First-principles data

Task: estimate the r²SCAN result for TiFeCoNi (Pmmm).
Answer: 3d orbital population per Ti atom (occupied states) 3.0, occupied Ti 3d band centre relative to E_F -2.58 eV, 3d orbital population per Fe atom (occupied states) 6.8, occupied Fe 3d band centre relative to E_F -2.72 eV, 3d orbital population per Co atom (occupied states) 7.8 and occupied Co 3d band centre relative to E_F -2.40 eV

Task: estimate the r²SCAN result for Na3Ca2TaO6 (Fddd).
Answer: c-axis hole effective mass 3.0 m_e, a-axis hole effective mass 3.8 m_e and m_h* along b 12 m_e

Q: What does HSE06 give for Gd2GeO5 (C2/c)?
A: The theoretical smallest direct band-gap energy E_g,dir is 5.68 eV.

Task: estimate the r2SCAN shifted to the HSE06 gap result for NaBaB9O15 (R3c).
Answer: static index of refraction (electronic only) 1.53, ε_∞ 2.33, n at 589 nm 1.54, optical anisotropy Δn in the long-wavelength limit 0.004, birefringence at 589 nm 0.004 and Abbe number 82

Q: What does r²SCAN give for Y4CuAg3 (P4/mmm)?
A: The real part ε_1 of the complex permittivity for 633 nm light is -3.7 and the dielectric loss factor ε″ at 633 nm wavelength is 6.2.

Q: What does r²SCAN give for PbAlTeO6 (P-31c)?
A: The 5s orbital population per Te atom (occupied states) is 0.7, the occupied Te 5s band centre relative to E_F is -10.50 eV, the 5p orbital population per Te atom (occupied states) is 1.3, the occupied Te 5p band centre relative to E_F is -6.35 eV, the 2p orbital population per O atom (occupied states) is 5.0 and the occupied O 2p band centre relative to E_F is -3.67 eV.

Task: estimate the r²SCAN result for Sr2Zn4Ga (P2_1/m).
Answer: Zn–Ga nearest-neighbor distance 2.55 Å, Zn–Zn nearest-neighbor distance 2.56 Å and Sr–Zn nearest-neighbor distance 3.12 Å

As measured, AgGa (Pm-3m) has a volume of 15.94 Å³/atom (diffraction).
Q: What does r²SCAN give for AgGa (Pmmn)?
A: The atomic volume is 17.0 Å3/atom.

Task: estimate the r²SCAN result for CuAu6Sn (C2/m).
Answer: unscreened plasma energy of the conduction electrons 5.98 eV, minimum Drude plasma frequency over polarization directions 5.22 eV, lowest volume plasmon energy E_p 11.21 eV, plasmonic quality factor −ε_1/ε_2 at 633 nm 1.3, fraction of incident sunlight absorbed by an opaque specimen 25 % and fraction of daylight transmitted by a 10-nm-thick film 34 %

Task: estimate the r2SCAN+rVV10 shifted to the HSE06 gap result for C9H13AgBr2N4S (P-1).
Answer: photon energy at which the direct absorption coefficient reaches 1 μm⁻¹ 4.17 eV, theoretical absorption onset relative to the band gap 0.04 eV, photon energy at which the direct absorption coefficient reaches 10 μm⁻¹ 4.29 eV, α at 589 nm (direct transitions only) 0.00 per μm and ideal solar cell efficiency for a 0.5 μm thick absorber with direct absorption only 0.0 %

Q: What does HSE06 give for AgTi2(AsO4)3 (R-3c)?
A: The theoretical smallest direct band-gap energy E_g,dir is 3.56 eV and the theoretical band gap with SOC is 3.47 eV.

Q: What does r2SCAN+rVV10 give for Cs2K2SI2 (I4/mmm)?
A: The E_f is -1.49 eV/atom.

Experimentally, CdO (Fm-3m) has an optical gap of 2.29 eV (polycrystal, direct, Burstein-shifted, electron concentration 0.9 to 1.6e20 cm-3, photocurrent quantum yield spectra).
Task: estimate the HSE06 result for CdO (P6_3mc).
Answer: theoretical bandgap energy 1.04 eV

Q: What does r2SCAN+SOC give for C24H42As2Cl2Pd (P-1)?
A: The valence-band spin-splitting energy is 0.00 meV, the valence-band spin-splitting coefficient α is 0.00 eV Å, the spin splitting Δ_CB is 0.00 meV and the coefficient α of the linear-in-k spin splitting in the conduction band is 0.00 eV Å.

Q: What does HSE06 give for C22H28K2O14 (P-1)?
A: The theoretical bandgap energy is 3.95 eV.

Task: estimate the r²SCAN result for YNiGa3 (Pnma).
Answer: plasma energy ħω_p 3.64 eV, r.m.s. Fermi speed 5.08 ×10⁵ m/s, ρ_0 × λ 19.6 ×10⁻¹⁶ Ω m², minimum plasma frequency 2.13 eV, maximum plasma frequency 5.12 eV and ρ × λ (best axis) 10.1 ×10⁻¹⁶ Ω m²

Task: estimate the r²SCAN result for gamma-PbGe4O9.
Answer: main component V_zz of the EFG tensor at Pb 21.9 ×10²¹ V/m² and Pb-site field-gradient asymmetry parameter 0.55

Q: What does r²SCAN give for Ba2Pt6AlP (R-3m)?
A: The volume-specific absorption cross-section σ_abs/V of a small sphere in H₂O (400–700 nm) is 15 μm²/μm³ and the volume-specific absorption cross-section σ_abs/V of a small sphere in H₂O (700–1350 nm) is 5.4 μm²/μm³.

Q: What does r²SCAN give for L12 Ti3Al?
A: The λ at the reflectance dip is 440 nm and the dip reflectance is 51 %.

Task: estimate the r²SCAN result for Y2NiRhAl4 (Amm2).
Answer: main component V_zz of the EFG tensor at Ni 2.49 ×10²¹ V/m², Ni-site field-gradient asymmetry parameter 0.70, absolute value of the nuclear quadrupole coupling constant of nickel 9.76 MHz, position of the highest-frequency peak in the nickel NQR spectrum 5.26 MHz, main component V_zz of the EFG tensor at Rh 1.83 ×10²¹ V/m² and Rh-site field-gradient asymmetry parameter 0.37

Q: What does r²SCAN give for Ba2ZnGe2OS6 (P-42_1m)?
A: The electron DOS mass m_de is 0.30 m_e, the effective density of states in the conduction band at room temperature is 4.2e+18 cm^-3, the energy distance from the lowest conduction band to the next is 0.44 eV, the effective hole mass is 3.1 m_e, the hole density-of-states effective mass is 11 m_e and the effective density of states in the valence band at room temperature is 9e+20 cm^-3.

Q: What does r2SCAN+rVV10 give for C10H18OS4 (P2_1)?
A: The Bader volume averaged over C sites is 8.5 Å3, the Bader volume averaged over H sites is 6.1 Å3, the Bader volume averaged over O sites is 17.4 Å3 and the Bader volume averaged over S sites is 26.7 Å3.

Q: What does r²SCAN give for the Mössbauer signal from 193Ir nuclei in VW5Ir6 (Immm)?
A: The average isomer shift relative to Ir metal is 0.86 mm/s.

Q: What does r2SCAN+rVV10 give for SrIn2Cl4 (C2/m)?
A: The effective mass of electrons is 0.63 m_e.

Task: estimate the r2SCAN+U shifted to the HSE06 gap result for Sc2CrSbO8 (Cmmm).
Answer: refractive index n_a at 589 nm 3.59, n_b(589 nm) 2.49 and n (E ∥ c, λ = 589 nm) 2.77

Task: estimate the r²SCAN result for W4Mo3Cr (P4/mmm).
Answer: CIELAB lightness L* 79, CIELAB a* 0.00, b* (CIELAB color) -2 and chroma C* 2

Task: estimate the r²SCAN result for CrFe (P4/nmm).
Answer: Cr 3d contribution to N(E_F) in states per eV per Cr atom 0.45 and Fe 3d contribution to N(E_F) in states per eV per Fe atom 0.56

Task: estimate the r²SCAN result for Hf4Al3 (P6/mmm).
Answer: 5d orbital population per Hf atom (occupied states) 3.0, occupied Hf 5d band centre relative to E_F -1.62 eV, 3p orbital population per Al atom (occupied states) 2.4 and occupied Al 3p band centre relative to E_F -3.16 eV

Q: What does r²SCAN give for Ru2IrGa3 (P4/mmm)?
A: The main component V_zz of the EFG tensor at Ru is 0.90 ×10²¹ V/m², the Ru-site field-gradient asymmetry parameter is 0.00, the absolute value of the nuclear quadrupole coupling constant of ruthenium is 10.0 MHz and the position of the highest-frequency peak in the ruthenium NQR spectrum is 3.00 MHz.

Task: estimate the r²SCAN result for NiSiSe (Pca2_1).
Answer: main component V_zz of the EFG tensor at Se 2.51 ×10²¹ V/m² and Se-site field-gradient asymmetry parameter 0.64

Q: What does r²SCAN give for CsCaVO4 (P21/m)?
A: The absolute value of the nuclear quadrupole coupling constant of calcium is 1.50 MHz, the position of the highest-frequency peak in the calcium NQR spectrum is 0.308 MHz, the main component V_zz of the EFG tensor at V is -3.65 ×10²¹ V/m², the V-site field-gradient asymmetry parameter is 0.19, the absolute value of the nuclear quadrupole coupling constant of vanadium is 4.59 MHz and the position of the highest-frequency peak in the vanadium NQR spectrum is 0.981 MHz.

Q: What does r²SCAN give for KH2PO4 (P2/c)?
A: The Bader volume averaged over K sites is 20.5 Å3, the Bader volume averaged over H sites is 1.6 Å3, the Bader volume averaged over P sites is 3.0 Å3 and the Bader volume averaged over O sites is 18.4 Å3.